Computed values

compound	space group	method	result	experiment
Sr6O5Cl2	R-3m, No. 166	r²SCAN+rVV10	bulk modulus 50 GPa	-
Y2PdZn16	R3m	r²SCAN	formation energy -0.33 eV per atom	-
KCuTiSe2S	Cmcm, No. 63	r²SCAN	volume 21.6 Å³ per atom	-
Ni7Pt4Te	P4/mmm, No. 123	r²SCAN	formation energy -0.05 eV per atom	-
BiAsO4	P21/c	r²SCAN+rVV10	volume 13.3 Å³ per atom	volume = 13.35 Å³/atom (diffraction)
Ti4WC5	P6_3/mmc, No. 194	r²SCAN	formation energy -0.84 eV per atom	-
Ti6GaC5Sb	P-3m1, No. 164	r²SCAN	magnetic moment 0.00 μB per atom	-
Ca8PbSn3O16	P2/m, No. 10	r²SCAN	magnetic moment 0.00 μB per atom	-